At the r2SCAN level, B2 YCu shows a bulk modulus of 75 GPa. Measurements on it find a bulk modulus of 70.1 GPa (single crystal, from measured single-crystal elastic constants).

According to MACE-MPA-0 (machine-learned potential), In2Ga2As3Sb (space group Amm2) has a bulk modulus of 50 GPa.